DFT results

MgAg2Zn (Fm-3m), Cd substituting for Mg, 1 in 8 by r²SCAN → density of states within about 0.4 eV of the Fermi level 0.264 states/eV per atom
Ni$_{3}$PdPt (Pm) by MS1 → density of states within about 0.4 eV of the Fermi level 0.608 states/eV per atom, spin polarisation near the Fermi level -38.82 %, largest spin moment on one atom 1.111 μB
niggliite (PtSn), iridium at the platinum position (Ir$_{Pt}$), 1 in 16 by AM05 (remark: doubtful) → density of states within about 0.4 eV of the Fermi level 0.346 states/eV per atom
6R-Se$_{2}$Ta, calcium at the tantalum position (Ca$_{Ta}$) (site 2 of 2), 1 in 8 by HSE06+D3(BJ) → density of states within about 0.4 eV of the Fermi level 0.353 states/eV per atom
ordered InAs$_{0.25}$Sb$_{0.75}$ (P3m1) by r²SCAN+SOC → density of states within about 0.4 eV of the Fermi level 0.038 states/eV per atom
RuNi3Si8 (Fmmm) by HSE → density of states within about 0.4 eV of the Fermi level 0.172 states/eV per atom
B$_{2}$Ta$_{3}$ (P4/mbm), gallium at the boron position (Ga$_{B}$), 12.5% Ga by DFT-LDA (remark: doubtful: the average over energy may be far from the value at the Fermi level itself, and can even change the other way) → density of states within about 0.4 eV of the Fermi level 0.306 states/eV per atom
Nb$_{3}$Ru (P4/mmm) by GGA-PBEsol → density of states within about 0.4 eV of the Fermi level 0.623 states/eV per atom
Ca$_{2}$Pd$_{3}$Sb$_{2}$ (C2/m), neutral palladium monovacancy (V$_{Pd}$) (6-fold site), 28-atom cell by r²SCAN → density of states within about 0.4 eV of the Fermi level 0.407 states/eV per atom
Cr$_{4}$GaS$_{8}$Zn (I$\bar{4}$m2), neutral chromium monovacancy (V$_{Cr}$), 28-atom cell by HSE → density of states within about 0.4 eV of the Fermi level 0.082 states/eV per atom, spin polarisation near the Fermi level 98.35 %, net spin moment of the cell 20 μB, largest spin moment on one atom 2.968 μB
γ′-Ni3Al (Pm-3m) by MS-PBEl → density of states within about 0.4 eV of the Fermi level 0.562 states/eV per atom, spin polarisation near the Fermi level -46.96 %, largest spin moment on one atom 0.350 μB [lab value: ordered moment = 0.075 μB (cubic Cu3Au type (L1_2), for Ni, magnetisation)]
IrMoO$_{5}$ (Amm2), aluminum at the iridium position (Al$_{Ir}$), 1 in 4 by HSE (remark: doubtful) → density of states within about 0.4 eV of the Fermi level 0.140 states/eV per atom